formula, space group, method, remark, E_form [eV/atom], observed
barite-type PbSO4, -, LDA, -, -1.8, "formation enthalpy = -219.5 kcal/mol (single crystal, 298 K)"
chalcopyrite MnGeAs2, -, SCAN, -, -0.1, -
In2Ba2Se5, Pbca, r²SCAN+rVV10, -, -1.5, -
hexagonal AlYO3, P6_3/mmc, revPBE, -, -3.1, "AlYO3 (perovskite, Pnma): formation enthalpy = -1813.4 kJ/mol, or -3.7589 eV/atom (298 K)"
InTlP2Se6, P-1, LAK, -, -0.4, -
SnZrS3, Pnma, BLYP, it relaxed far from the starting structure, -1.2, -
OsCa3LiO6, R-3c, vdW-DF3-opt2, -, -2.5, -
Ba2B6O13H4, P2_1, r²SCANh, -, -2.5, -
zinc-blende GaAs, F-43m, vdW-DF3-opt2, -, -0.3, formation enthalpy = -71 kJ/mol (298 K)
Th3P4-type Zr3N4, -, vdW-DF2, -, -1.5, -
PdMn, Pm-3m, PBE+D3, -, -0.3, -
Ga2Na2GeS6, Fdd2, GGA-PBEsol, -, -0.8, -
Pb4Ga4GeS12, P-421c, LDA, -, -0.6, -
Rh3Hf, Pm-3m, r²SCAN+D3, -, -0.8, -
NiSc, Pm-3m, r²SCAN+D4, -, -0.5, "formation enthalpy = -89.3 kJ/mol (give or take 0.024, by direct synthesis calorimetry)"
double perovskite WNiBa2O6, -, r²SCAN, -, -2.6, -
CoB, Pnma, HSE06, -, 0.0, -
C40 NbSi2, P6_222, vdW-DF2, -, -0.1, "formation enthalpy = -138.1 kJ/mol (hexagonal, 298 K)"
rock-salt LiCl, Fm-3m, HSE06, -, -1.9, "formation enthalpy = -97.7 kcal/mol (single crystal, 298 K)"
EuBa2SbO6, Fm-3m, GGA-PBE, -, -2.5, -
rock-salt EuSe, Fm-3m, vdW-DF3-opt2, -, -2.1, formation enthalpy = -450.4 kJ/mol (298 K)
alpha-Bi2O3, P21/c, GGA-PBE, -, -1.2, formation enthalpy = -573.9 kJ/mol
tetragonal BaTiO3, P4mm, HSE06, -, -3.2, "formation enthalpy = -1660 kJ/mol (298 K, Barin's thermochemical tables)"
tetragonal BiOCl, P4/nmm, GGA-PBE, -, -1.3, formation enthalpy = -366.9 kJ/mol (298.15 K)
SrBi2O6, P-31m, r²SCAN, -, -1.5, -
Ir2Gd, Fd-3m, "r²SCAN, corrected for spin-orbit coupling", -, -0.8, "formation enthalpy = -210 kJ/mol, or -0.71 eV/atom (powder, direct synthesis calorimetry)"
SmCsGeSe4, P2_12_12_1, r²SCAN0, -, -1.5, -
InAlP2, I-42d, vdW-DF-cx, -, -0.4, -
β-MoAg2O4, -, rev-vdW-DF2, -, -1.2, formation enthalpy = -840.6 kJ/mol (298.15 K)
WBi2O6, Pca2_1, GGA-PBE, -, -1.7, "formation enthalpy = -1441 kJ/mol, or -1.659 eV/atom (oxide-melt solution calorimetry)"
LaRu4P12, Im-3, RPBE, -, -0.6, -
VNa3B6O13, P2_12_12_1, HSEsol, -, -2.5, -